First-principles data

CaYZn2Ge2 in P-3m1, No. 164, with the lattice vectors of CaYCu2Ge2; r²SCAN (remark: doubtful: it relaxed to a cell whose proportions differ from the given one's by over 8%; without LO-TO splitting); highest optical phonon frequency at Γ 276 cm⁻¹
magnesium metagermanate (MgGeO3) in P21/m, No. 11; GW (G0W0 from r²SCAN); computed Eg^dir 6.522 eV [experimental value: MgGeO3 (Pbca): optical gap 5.68 eV (polycrystal, 295 K, diffuse reflectance)]
CaYIr2 in P4/mmm, No. 123; HSE06 (remark: without LO-TO splitting); highest optical phonon frequency at Γ 275 cm⁻¹
Ba2Ga3Sn in Pmm2, No. 25; rSCAN; computed band gap 0.00 eV